zinc-blende ZnSe (F-43m) by GW (G₀W₀@PBEsol) -> calculated band gap 2.1 eV [measured: band gap 2.8 eV (bulk)]
AgCl (F-43m), +1% uniaxial strain along [110] by PBE -> density 4.290 g/cm³, mean distance to the nearest neighbour 2.619 Å, shortest distance from Ag to its first shell of neighbours 2.619 Å, longest distance from Ag to its first shell of neighbours 2.624 Å, mean transverse strain -0.447 % [measured: unstrained AgCl (Fm-3m): density 5.589 g/cm³ (273 K)]
InAg$_3$O$_2$ (Cmme) by PBE -> density of states within about 0.4 eV of the Fermi level 0.130 states/eV per atom
monoclinic nickel diphosphide by PET-OMat-S (machine-learned potential) -> volume 15 Å³ per atom [measured: volume 14.50 Å³/atom (diffraction)]
ordered GaP$_{0.5}$As$_{0.5}$ (P3m1), +2.4% (0001) biaxial strain by PBEsol -> energy relative to the unstrained cell 12.73 meV/atom, mean in-plane stress, positive in tension 3.971 GPa
YScInN$_3$ (P3m1) by PBE -> elastic constant C33 325.8 GPa, elastic constant C44 79.08 GPa, Poisson's ratio (Hill average) 0.262, longitudinal speed of sound in a polycrystal 6.956 km/s, transverse speed of sound in a polycrystal 3.949 km/s, elastic Debye temperature 554.7 K
InNa3O2 (Pmmm) by PBE -> density 3.321 g/cm³, mean distance to the nearest neighbour 2.288 Å, lattice constant a 3.449 Å, lattice constant b 4.470 Å, lattice constant c 6.998 Å, mean distance from the Na site to its 2 nearest neighbours 2.341 Å
Y$_3$Sc$_2$InP$_6$ (P3m1) by PBEsol -> bulk modulus 94 GPa
MgCrPBr (Pmm2) by LDA (VWN) -> net magnetic moment 1.0 μB per atom
Li$_2$Y (Fd$\bar{3}$m) by r2SCAN -> density of states within about 0.2 eV of the Fermi level 0.847 states/eV per atom
Mn2PdZn (P4/mmm) by PBE (remark: not the ground state) -> density of states within about 0.2 eV of the Fermi level 0.600 states/eV per atom, mean Fermi velocity 4.658 10⁵ m/s, spin polarisation near the Fermi level -37.12 %, largest spin moment on one atom 3.580 μB
Zn$_3$STe$_2$ (Cm), +3% (010) biaxial strain by PBE -> lattice constant a 7.470 Å, lattice constant b 12.35 Å, lattice constant c 7.470 Å, density 4.939 g/cm³, mean distance to the nearest neighbour 2.516 Å, shortest distance from Te to its first shell of neighbours 2.624 Å
Ga$_3$P$_2$As (I$\bar{4}$m2) by PBEsol -> elastic constant C33 125.5 GPa, elastic constant C44 62.85 GPa, Poisson's ratio (Hill average) 0.242, Vickers hardness (empirical estimate) 7.495 GPa, longitudinal speed of sound in a polycrystal 5.643 km/s, transverse speed of sound in a polycrystal 3.292 km/s
WMoN2 (P3m1), -1.5% biaxial strain in the (10-10) plane by r2SCAN (remark: doubtful: the k-mesh, or the interpolation on it, may be too coarse) -> mean Fermi velocity 3.510 10⁵ m/s
BaLi$_2$Se$_2$ (I4/mmm) by WC -> elastic constant C13 24.52 GPa, elastic constant C33 74.46 GPa, elastic constant C44 22.04 GPa, Poisson's ratio (Hill average) 0.247, longitudinal speed of sound in a polycrystal 4.108 km/s, transverse speed of sound in a polycrystal 2.380 km/s
β-silicon nitride by PBE+D3(BJ) -> mean electron effective mass 0.50 electron masses [measured: Si3N4 (amorphous): electron mass 0.5 m_e (film, approximate value)]
Pb$_2$SnS$_3$ (P$\bar{3}$m1) by r2SCAN -> elastic constant C33 85.81 GPa, elastic constant C44 47.89 GPa, Poisson's ratio (Hill average) 0.261, longitudinal speed of sound in a polycrystal 3.886 km/s, transverse speed of sound in a polycrystal 2.209 km/s, elastic Debye temperature 246.9 K
CdGePAs (R3m), uniaxial strain ε = -1% along [0001] by PET-OMAD-S (machine-learned potential) -> energy relative to the unstrained cell 0.588 meV/atom, uniaxial stress, positive in tension -0.794 GPa
ordered Ga$_{0.75}$In$_{0.25}$Sb (R3m) by MACE-MPA-0 (machine-learned potential) -> volume 31 Å³ per atom
Ge$_3$N$_4$ (germanium(IV) nitride) (I$\bar{4}$3d) by r²SCAN+D3(BJ) (remark: doubtful: it includes the strain energy of another functional's geometry) -> formation energy -0.2 eV per atom [measured: Ge3N4 (phase not stated): formation enthalpy -65.3 kJ/mol, or -0.0967 eV/atom (298 K)]
Ge$_2$GaSbTe$_5$ (Cm) by r2SCAN (remark: doubtful: the gap is so narrow that the bands may be inverted) -> hole mass (harmonic mean over directions) 0.158 m_e
VReSe$_2$S$_2$, 2D sheet, uniaxial strain of -0.5% in the sheet plane, transverse to the shortest primitive vector by PW91 (remark: doubtful) -> ionization potential 5.3 eV
AgScPt$_3$O$_8$ (R3m) by PW91 -> mean electron effective mass 1.42 electron masses
cubic SrTiO3 (Pm-3m), +3% uniaxial strain along [111] by rSCAN -> mean electron effective mass 0.62 electron masses [measured: SrTiO3 (Pm-3m): electron mass 1.5 mₑ (a cyclotron mass, at a low temperature, by quantum oscillations, on electron-doped single crystals)]